{"compound": "Cu4AuSn", "space_group": "F-43m", "method": "DFT (r2SCAN)", "rigidity modulus [GPa]": 32.9, "E-modulus [GPa]": 91.1, "Poisson's coefficient ν": 0.38, "theoretical density [g cm⁻³]": 11.1, "B [GPa]": 132, "elastic anisotropy (universal index)": 0.19}
{"compound": "Ag2Ga2Te3S", "space_group": "C2", "method": "r2SCAN+rVV10", "rigidity modulus [GPa]": 17.1, "E-modulus [GPa]": 46.1, "Poisson's coefficient ν": 0.34, "theoretical density [g cm⁻³]": 5.79, "B [GPa]": 48.6, "elastic anisotropy (universal index)": 1.0}
{"compound": "Li3CaMnN3", "space_group": "R-3", "method": "DFT (r2SCAN)", "rigidity modulus [GPa]": 71.3, "E-modulus [GPa]": 171, "Poisson's coefficient ν": 0.20, "theoretical density [g cm⁻³]": 3.04, "B [GPa]": 92.7, "elastic anisotropy (universal index)": 0.10}
{"compound": "ZnO", "space_group": "R3m", "method": "DFT (r2SCAN)", "rigidity modulus [GPa]": 41.6, "E-modulus [GPa]": 114, "Poisson's coefficient ν": 0.37, "theoretical density [g cm⁻³]": 5.73, "B [GPa]": 150, "elastic anisotropy (universal index)": 0.60, "measured": "ZnO (hexagonal, P63mc): Young's modulus 122 GPa (polycrystal, 293 K), Poisson's ratio 0.358 (polycrystal, 293 K); ZnO (phase not stated): density 5606 kg/m³ (hexagonal); ZnO (wurtzite, P63mc): shear modulus 45 GPa; ZnO (zincite, P63mc): bulk modulus 142.6 GPa (single crystal, 298 K, adiabatic, constant electric field)"}
{"compound": "CrCo2Zn", "space_group": "P4/mmm", "method": "DFT (r2SCAN)", "rigidity modulus [GPa]": 78.6, "E-modulus [GPa]": 199, "Poisson's coefficient ν": 0.27, "theoretical density [g cm⁻³]": 8.32, "B [GPa]": 142, "elastic anisotropy (universal index)": 3.5}
{"compound": "MgIn2VO6", "space_group": "P1", "method": "r2SCAN+U", "rigidity modulus [GPa]": 75.4, "E-modulus [GPa]": 195, "Poisson's coefficient ν": 0.29, "theoretical density [g cm⁻³]": 5.92, "B [GPa]": 154, "elastic anisotropy (universal index)": 0.26}
{"compound": "Y3CS2", "space_group": "C2/m", "method": "DFT (r2SCAN)", "rigidity modulus [GPa]": 73.9, "E-modulus [GPa]": 180, "Poisson's coefficient ν": 0.21, "theoretical density [g cm⁻³]": 4.81, "B [GPa]": 105, "elastic anisotropy (universal index)": 0.30}
{"compound": "LuCu2Si2", "space_group": "I4/mmm", "method": "DFT (r2SCAN)", "rigidity modulus [GPa]": 79.2, "E-modulus [GPa]": 197, "Poisson's coefficient ν": 0.25, "theoretical density [g cm⁻³]": 7.92, "B [GPa]": 128, "elastic anisotropy (universal index)": 0.15}
{"compound": "MgZr3PdPt2Al2", "space_group": "Amm2", "method": "DFT (r2SCAN)", "rigidity modulus [GPa]": 46.2, "E-modulus [GPa]": 125, "Poisson's coefficient ν": 0.36, "theoretical density [g cm⁻³]": 8.64, "B [GPa]": 145, "elastic anisotropy (universal index)": 3.9}
{"compound": "Hf3Zr3IrBi2", "space_group": "P-62m", "method": "DFT (r2SCAN)", "rigidity modulus [GPa]": 63.6, "E-modulus [GPa]": 162, "Poisson's coefficient ν": 0.28, "theoretical density [g cm⁻³]": 11.8, "B [GPa]": 121, "elastic anisotropy (universal index)": 0.22}
{"compound": "BaLaAgS3", "space_group": "Cmcm", "method": "r2SCAN+rVV10", "rigidity modulus [GPa]": 22.2, "E-modulus [GPa]": 58.3, "Poisson's coefficient ν": 0.31, "theoretical density [g cm⁻³]": 5.14, "B [GPa]": 50.9, "elastic anisotropy (universal index)": 2.6}
{"compound": "SrRh2Sn2", "space_group": "P4/nmm", "method": "DFT (r2SCAN)", "rigidity modulus [GPa]": 30.6, "E-modulus [GPa]": 83.2, "Poisson's coefficient ν": 0.36, "theoretical density [g cm⁻³]": 7.95, "B [GPa]": 99.7, "elastic anisotropy (universal index)": 0.18}
{"compound": "Zr6CuGa2", "space_group": "P-62m", "method": "DFT (r2SCAN)", "rigidity modulus [GPa]": 51.6, "E-modulus [GPa]": 134, "Poisson's coefficient ν": 0.30, "theoretical density [g cm⁻³]": 6.85, "B [GPa]": 112, "elastic anisotropy (universal index)": 0.05}
{"compound": "Ba2ZrO3", "space_group": "Immm", "method": "DFT (r2SCAN)", "rigidity modulus [GPa]": 44.2, "E-modulus [GPa]": 113, "Poisson's coefficient ν": 0.27, "theoretical density [g cm⁻³]": 5.97, "B [GPa]": 76.2, "elastic anisotropy (universal index)": 0.76}
{"compound": "Mg2Ge", "space_group": "P-62m", "method": "DFT (r2SCAN)", "rigidity modulus [GPa]": 35.4, "E-modulus [GPa]": 88.4, "Poisson's coefficient ν": 0.25, "theoretical density [g cm⁻³]": 3.38, "B [GPa]": 58.5, "elastic anisotropy (universal index)": 0.19, "measured": "Mg2Ge (Fm-3m): shear modulus 46.9 GPa (single crystal, isotropic average of measured single-crystal elastic constants), bulk modulus 54.6 GPa (Voigt average from measured stiffnesses); Mg2Ge (antifluorite, Fm-3m): density 3.08 g/cm³"}
{"compound": "AuF", "space_group": "Pnma", "method": "r2SCAN+rVV10", "rigidity modulus [GPa]": 20.5, "E-modulus [GPa]": 54.1, "Poisson's coefficient ν": 0.32, "theoretical density [g cm⁻³]": 12.3, "B [GPa]": 30.7, "elastic anisotropy (universal index)": 7.4}
{"compound": "AuGeSb", "space_group": "C2", "method": "r2SCAN+rVV10", "rigidity modulus [GPa]": 31.8, "E-modulus [GPa]": 82.2, "Poisson's coefficient ν": 0.29, "theoretical density [g cm⁻³]": 8.91, "B [GPa]": 50.9, "elastic anisotropy (universal index)": 4.1}
{"compound": "Co2RhSi2", "space_group": "P4/mbm", "method": "DFT (r2SCAN)", "rigidity modulus [GPa]": 106, "E-modulus [GPa]": 276, "Poisson's coefficient ν": 0.31, "theoretical density [g cm⁻³]": 8.11, "B [GPa]": 238, "elastic anisotropy (universal index)": 0.08}
{"compound": "SrLaRh5As2", "space_group": "P4/mmm", "method": "DFT (r2SCAN)", "rigidity modulus [GPa]": 53.6, "E-modulus [GPa]": 136, "Poisson's coefficient ν": 0.26, "theoretical density [g cm⁻³]": 8.89, "B [GPa]": 95.7, "elastic anisotropy (universal index)": 0.29}
{"compound": "BaO3", "space_group": "Aea2", "method": "DFT (r2SCAN)", "rigidity modulus [GPa]": 18.1, "E-modulus [GPa]": 48.7, "Poisson's coefficient ν": 0.35, "theoretical density [g cm⁻³]": 4.59, "B [GPa]": 49.3, "elastic anisotropy (universal index)": 0.87}
{"compound": "Y8GaAs3Se4", "space_group": "R-3m", "method": "DFT (r2SCAN)", "rigidity modulus [GPa]": 50.5, "E-modulus [GPa]": 124, "Poisson's coefficient ν": 0.23, "theoretical density [g cm⁻³]": 5.57, "B [GPa]": 75.9, "elastic anisotropy (universal index)": 0.58}
{"compound": "Y3Al4", "space_group": "Immm", "method": "DFT (r2SCAN)", "rigidity modulus [GPa]": 51.9, "E-modulus [GPa]": 124, "Poisson's coefficient ν": 0.20, "theoretical density [g cm⁻³]": 3.85, "B [GPa]": 65.6, "elastic anisotropy (universal index)": 1.1}
{"compound": "Y4MgPdZn2", "space_group": "R-3m", "method": "DFT (r2SCAN)", "rigidity modulus [GPa]": 29.5, "E-modulus [GPa]": 76.7, "Poisson's coefficient ν": 0.30, "theoretical density [g cm⁻³]": 5.49, "B [GPa]": 64.0, "elastic anisotropy (universal index)": 0.40}
{"compound": "Ni5AlAs2", "space_group": "Immm", "method": "DFT (r2SCAN)", "rigidity modulus [GPa]": 69.2, "E-modulus [GPa]": 183, "Poisson's coefficient ν": 0.32, "theoretical density [g cm⁻³]": 7.76, "B [GPa]": 170, "elastic anisotropy (universal index)": 0.27}